DFT results

Q: What does PET-MAD-S 1.6 (machine-learned potential) give for Ba<sub>2</sub>Ag<sub>2</sub>AsP [P-6m2, no. 187]?
A: The volume is 27.0 Å³/atom.

Q: What does SevenNet-0 (machine-learned potential) give for YBiOS<sub>2</sub> [Ima2, no. 46] (remark: doubtful: the cell and its end members may not have kept one structure)?
A: The energy of mixing from Bi2OS2 and Y2OS2 in the Ibam structure is 13.76 meV/atom.

Task: estimate the DFT-HSE06 result for LiTiPtTl [F-43m].
Answer: mean electron effective mass 2.06 m_e

Q: What does DFT-HSE06 give for ZrV<sub>4</sub>Mo [F-43m, no. 216]?
A: The formation energy is 0.01 eV/atom.

Task: estimate the DFT-HSE06 result for CsKSe [P4<sub>2</sub>/mmc, no. 131].
Answer: volume 45.0 Å³/atom

Q: What does DFT-HSE06 give for TaNbCu3Ru3 [P4mm]?
A: The density of states within about 0.2 eV of the Fermi level is 0.412 states/eV per atom.

Q: What does revPBE0 give for magnesium germanium nitride (MgGeN<sub>2</sub>) [R-3m, no. 166]?
A: The calculated band gap is 4.60 eV.
In the lab, MgGeN2 (Pna21) shows a band gap of 4.28 eV (film, optical transmittance).

Task: estimate the DFT-HSE06 result for Sr<sub>2</sub>MnZnO<sub>2</sub>Se<sub>2</sub> [Cm, no. 8].
Answer: largest spin moment on one atom 4.041 μB

Task: estimate the DFT-PBEsol result for Ba<sub>2</sub>CaSrNb<sub>2</sub>O<sub>9</sub> [P-3m1, no. 164].
Answer: highest zone-centre vibration of the computed cell 823.7 cm⁻¹

Task: estimate the PET-MAD-S 1.6 (machine-learned potential) result for IrSbTe [Pca21] (remark: without LO-TO splitting).
Answer: highest zone-center phonon frequency 203 cm-1

Q: What does DFT-r2SCAN give for Ag<sub>4</sub>S<sub>3</sub>O<sub>3</sub> [P1, no. 1] (-1% biaxial strain in the (100) plane)?
A: The lowest optical phonon at the zone centre (negative if imaginary) is 80.22 cm⁻¹.

Q: What does DFT-HSE06 give for NiAlGe [F-43m, no. 216] (at 4 GPa)?
A: The lowest optical phonon at the zone centre (negative if imaginary) is 224.4 cm⁻¹.

Task: estimate the vdW-DF-cx result for InCu<sub>4</sub>Sn [F-43m, no. 216].
Answer: formation energy -0.01 eV/atom

Q: What does DFT-r2SCAN give for SrCa2Se3 [P-3m1]?
A: The lowest optical phonon at the zone centre (negative if imaginary) is 86.25 cm⁻¹, the mean lattice thermal conductivity at 300 K is 8.185 W/(m K), the lattice thermal conductivity across the c axis at 300 K is 8.181 W/(m K), the lattice thermal conductivity along the c axis at 300 K is 8.194 W/(m K) and the mean lattice thermal conductivity at 300 K with a single isotope of each element is 8.730 W/(m K).

Task: estimate the DFT (LDA) result for tin monosulfide (SnS) [Cmc2<sub>1</sub>, no. 36] (at 1 GPa).
Answer: calculated band gap 0.66 eV
Experiment gives SnS (phase not stated) at ambient pressure a band gap of 1.11 eV (single crystal, 77 K, indirect, infrared transmission).

Q: What does DFT (LDA) give for In4Al2AsSb5 [P3m1]?
A: The volume is 30.9 Å³/atom.

Task: estimate the DFT-PBEsol result for W<sub>3</sub>MoC<sub>4</sub> [Amm2, no. 38].
Answer: density of states within about 0.2 eV of the Fermi level 0.166 states/eV per atom, shear modulus (Hill average) 286.2 GPa, Young's modulus (Hill average) 693.2 GPa, Poisson's ratio (Hill average) 0.211, longitudinal speed of sound in a polycrystal 7.451 km/s and transverse speed of sound in a polycrystal 4.509 km/s

Task: estimate the HSE06+D3(BJ) result for InGaSe<sub>2</sub>I<sub>2</sub> [Cm, no. 8] (-1.5% biaxial strain in the (010) plane) (remark: without LO-TO splitting).
Answer: highest zone-center phonon frequency 268 cm-1

Q: What does DFT-HSE06 give for Ga<sub>3</sub>Al<sub>2</sub>As<sub>4</sub>Sb [Imm2, no. 44]?
A: The formation energy is -0.45 eV/atom.

Task: estimate the r²SCAN+SOC result for NbAl [C2/m, no. 12].
Answer: volume 16.7 Å³/atom

Task: estimate the DFT-PBEsol result for Sr2PtZnN [P4/mmm].
Answer: lowest optical phonon at the zone centre (negative if imaginary) 44.93 cm⁻¹, resistivity from phonons at 300 K (in the basal plane) 28.44 μΩ cm, resistivity from phonons at 300 K (along c) 8.207 μΩ cm, electron-phonon coupling constant λ 0.398 and electrons' mean free path at 300 K 7.761 nm

Q: What does PET-OMAD-S (machine-learned potential) give for Mg<sub>2</sub>ScPd<sub>3</sub> [P4/mmm, no. 123] (+3% uniaxial strain along [110])?
A: The energy relative to the unstrained cell is 4.285 meV/atom and the uniaxial stress, positive in tension is 3.120 GPa.

Task: estimate the MACE-MPA-0 (machine-learned potential) result for RhPd<sub>2</sub>Sn [P4/mmm, no. 123].
Answer: elastic constant C44 78.19 GPa, Poisson's ratio (Hill average) 0.321, longitudinal speed of sound in a polycrystal 4.601 km/s, transverse speed of sound in a polycrystal 2.364 km/s and elastic Debye temperature 311.2 K

Task: estimate the DFT-r2SCAN result for SrMg<sub>2</sub>BiSb [Cmcm, no. 63] (remark: doubtful).
Answer: hole mass (harmonic mean over directions) 0.313 m_e

Task: estimate the PET-MAD-S 1.6 (machine-learned potential) result for NbRuPt<sub>2</sub> [P4/mmm, no. 123] (remark: without LO-TO splitting).
Answer: highest zone-center phonon frequency 206 cm-1

Task: estimate the HSEsol result for SrAg<sub>2</sub>Sn<sub>3</sub> [P6/mmm, no. 191] (remark: without LO-TO splitting).
Answer: highest zone-center phonon frequency 180 cm-1

Q: What does HISS+SOC give for Ga<sub>4</sub>Al<sub>3</sub>Sb<sub>4</sub>As<sub>3</sub> [R3m, no. 160]?
A: The calculated band gap is 0.38 eV.

Q: What does DFT-r2SCAN give for Y<sub>3</sub>Ru<sub>2</sub>In [P4/mmm, no. 123] (+2% biaxial strain in the (110) plane) (remark: without LO-TO splitting)?
A: The highest zone-center phonon frequency is 209 cm-1.

Task: estimate the DFT-r2SCAN result for ScGaAlN<sub>3</sub> [I4mm, no. 107] (+0.8% uniaxial strain along [001]).
Answer: lattice constant a 3.048 Å, lattice constant c 12.75 Å, density 5.150 g/cm³, mean distance to the nearest neighbour 2.037 Å, shortest distance from Ga to its first shell of neighbours 2.003 Å and longest distance from Ga to its first shell of neighbours 2.263 Å

Q: What does DFT-PBEsol give for Ga<sub>4</sub>PNSb<sub>2</sub> [Amm2, no. 38]?
A: The volume is 21.4 Å³/atom.

Task: estimate the TM result for RbCdIrBrCl<sub>5</sub> [P1, no. 1].
Answer: mean electron effective mass 2.27 m_e

Task: estimate the PBE0 result for W<sub>3</sub>MoSe<sub>8</sub> [P-6m2, no. 187] (-2.4% biaxial strain in the (0001) plane).
Answer: calculated smallest direct gap 2.757 eV